Calculations on KMnAsO4 (Pna21) with PBE+U yield a net moment of 0.00 μB/atom.

Calculations on Al2Cu (I4/mmm) with DFT-PBEsol yield a lowest optical phonon at the zone centre (negative if imaginary) of 168.2 cm⁻¹.

With DFT (LDA), we obtain for VPtTe4 (P2/m) (remark: doubtful: it includes the strain energy of another functional's geometry) an energy of formation of -0.27 eV/atom.

With HSEsol, we obtain for a sheet of VNbS4 (+2% uniaxial strain along a shortest lattice vector) a net moment of 0.33 μB/atom.

Calculations on Hf2P (P-62m) (under biaxial strain of +3% in the (0001) plane, other dimensions fixed) with DFT-PBE yield a density of states within about 0.2 eV of the Fermi level of 0.863 states/eV per atom.

Calculations on GaAlNP (P3m1) with DFT-PBE yield a volume of 15.7 Å³/atom.

Calculations on NbTi3O8 (C2/m) with revTPSS yield a net moment of 0.07 μB/atom.

With DFT (LDA), we obtain for Co2FeTl (Fm-3m) a mean Fermi velocity of 4.419 10⁵ m/s and a largest spin moment on one atom of 2.776 μB.

With DFT-PBEsol, we obtain for HfW (Cmmm) a lowest optical phonon at the zone centre (negative if imaginary) of 93.13 cm⁻¹.

Calculations on beta-PtO2 (Pnnm) (+2.4% (001) biaxial strain) with DFT-PBE yield a longest distance from Pt to its first shell of neighbours of 2.063 Å and a strain normal to the (001) plane of -1.555 %.

Calculations on Pb2ZrNbO6 (R3m) with SevenNet-0 (machine-learned potential) (remark: without LO-TO splitting) yield a top optical phonon of 671 cm-1.

Experimentally, MgSiO3 (enstatite, Pbca) has a band gap of 8.8 eV (300 K, normal-incidence specular reflectance). Calculations on MgSiO3 (Cm) with HSE06@PBE yield a calculated smallest direct gap of 3.438 eV.

With DFT-PBEsol, we obtain for BaSrHfGeO6 (F-43m) (remark: without LO-TO splitting) a top optical phonon of 797 cm-1.

With DFT-PBE, we obtain for CsCl-type NiAl (uniaxial strain ∥ [111]: +2%, transverse dimensions constant) (remark: without LO-TO splitting) a top optical phonon of 287 cm-1.

Calculations on SnGe3HfSiN8 (Pm) (-0.75% uniaxial strain along [100]) with DFT-PBE yield a mean electron mass of 0.27 m_e.

Calculations on face-centered cubic Ni (↑↓↑↓ spin stacking of (001) planes) with RPBE yield a resistivity times mean free path, ρλ (along c) of 3.658 10⁻¹⁶ Ω m² and an energy relative to the ferromagnetic start of 62.60 meV per Ni atom.

With DFT-PBEsol, we obtain for ordered PdNiGe0.5Si1.5 (Pm) (+3% (001) biaxial strain) a volume of 13.9 Å³/atom.

With MACE-MPA-0 (machine-learned potential), we obtain for Pd5CuSn2 (Pmm2) a lowest optical phonon at the zone centre (negative if imaginary) of 57.66 cm⁻¹.

Calculations on MoCoSi (P-62m) (+0.75% uniaxial strain along [11-20]) with WC yield a density of states within about 0.2 eV of the Fermi level of 1.097 states/eV per atom.

With rigid-ion Morse (force field), we obtain for ordered Ge0.5Sn0.5O2 (F-43m) a shear modulus (Hill average) of 20.41 GPa, a Young's modulus (Hill average) of 57.06 GPa, an elastic constant C11 of 106.8 GPa, an elastic constant C12 of 86.10 GPa, an elastic constant C44 of 32.05 GPa and a Poisson's ratio (Hill average) of 0.398.

With PET-OMAD-S (machine-learned potential), we obtain for WRu3 (R-3m) a lowest optical phonon at the zone centre (negative if imaginary) of -227.8 cm⁻¹.

With DFT-r2SCAN, we obtain for RuCuAl12 (Amm2) (pressure: 5 GPa) a volume of 14.9 Å³/atom.

In experiments on HfO2 (P21/c), the highest zone-centre phonon is 773 cm⁻¹ (Raman scattering). With DFT-PBEsol, we obtain for anatase HfO2 (I41/amd) (remark: without LO-TO splitting) a top optical phonon of 659 cm-1.

Calculations on VW (Cmmm) with DFT-PBEsol yield a lattice constant a of 3.070 Å, a lattice constant b of 4.405 Å, a lattice constant c of 4.258 Å, a density of 13.54 g/cm³, a mean distance to the nearest neighbour of 2.625 Å and a shortest distance from W to its first shell of neighbours of 2.625 Å.